Simulation summary

MgVO3 in Cmcm (+2.4% biaxial strain in the (100) plane) was studied in PBEsol, where its magnetization M equals 0.20 μB/atom. Within r2SCAN, MnCo2B4 in Immm (spins up-down-up-down) is found to have a magnetization M of 0.00 μB/atom. Measurements on unstrained CoFe2Si (F-43m) find a saturation moment per atom of 1.22 μB (polycrystal, 5 K, SQUID magnetometry at 5 T). inverse Heusler CoFe2Si ((001)-plane biaxial strain: +3%) was studied in HSE12s (remark: doubtful: the run may have ended in a false, metastable or unconverged electronic or spin state), where its magnetization M equals 1.88 μB/atom. MnCuZn6 in P4/mmm was studied in LDA, where its magnetization M equals 0.36 μB/atom. When Ni (bcc, Im-3m) is measured, the saturation moment per atom is 0.52 μB (film under 3.5 nm thick on GaAs(001)). Within BEEF-vdW, body-centered cubic nickel is found to have a magnetization M of 0.54 μB/atom. Within MS-PBEl, NpBi in Fm-3m is found to have a magnetization M of 1.99 μB/atom. VTi2S4Te2 in P3m1, no. 156 (in the W2VS4Te2 lattice) was studied in rev-vdW-DF2, where its magnetization M equals 0.11 μB/atom. Within AM05, Pt9Fe2Mn in P4/mmm, no. 123 (remark: not the ground state) is found to have a magnetization M of 1.09 μB/atom. Within PBEsol, VTiHf2O8 in Pmm2, no. 25 (+1.6% axial strain in the [010] direction) is found to have a magnetization M of 0.08 μB/atom. GaPu in I4/mmm, no. 139 (+1.5% axial strain in the [110] direction) was studied in PBEsol, where its magnetization M equals 2.70 μB/atom. Pt3MnLa2As4 in P-4m2, no. 115 (AFM stacking of FM (001) layers) was studied in PBEsol, where its magnetization M equals 0.00 μB/atom. Within PBEsol, FeCaOTe in P2_1/m, no. 11 (+2% biaxial strain in (001), no Poisson relaxation) is found to have a magnetization M of 0.00 μB/atom. Within PBEsol, Ni6Pd2FeMn3 in Pmm2, no. 25 is found to have a magnetization M of 1.37 μB/atom. Within HSE06, Al2PtRu2IrMn2 in P-4m2, no. 115 (in the Mn2IrCo2PtAl2 lattice) is found to have a magnetization M of 0.95 μB/atom. VZr2HfN4 in Cm, no. 8 was studied in PBEsol, where its magnetization M equals 0.00 μB/atom. GdO2 in Fm-3m, no. 225 was studied in PBEsol+U, where its magnetization M equals 2.00 μB/atom. Within PBEsol, NbTiO4 in I-4m2, no. 119 is found to have a magnetization M of 0.09 μB/atom. Within AM05, InFe2Hf2 in P4/mbm, no. 127 (in the Ti2Fe2In lattice) is found to have a magnetization M of 0.44 μB/atom. AuCeGe in P6_3mc, no. 186 ((11-20)-plane biaxial strain: -0.8%) was studied in PBEsol, where its magnetization M equals 0.33 μB/atom. WFeNi6 in P4/mmm (at 5 GPa) was studied in LDA, where its magnetization M equals 0.55 μB/atom. Within PBEsol, MnGeO3 in C2/c (spins alternating (001) planes) is found to have a magnetization M of 0.00 μB/atom. Within BEEF-vdW, CoRuCaO6 in P-31m, no. 162 is found to have a magnetization M of 0.20 μB/atom. YbMn2Ge2 in I4/mmm (+1.6% biaxial strain in the (001) plane) was studied in LDA+SOC (remark: not the ground state; 4f moments left out), where its magnetization M equals 0.93 μB/atom. Within BLYP, PtCoMnV in Pmmm, no. 47 (remark: doubtful) is found to have a magnetization M of 0.65 μB/atom.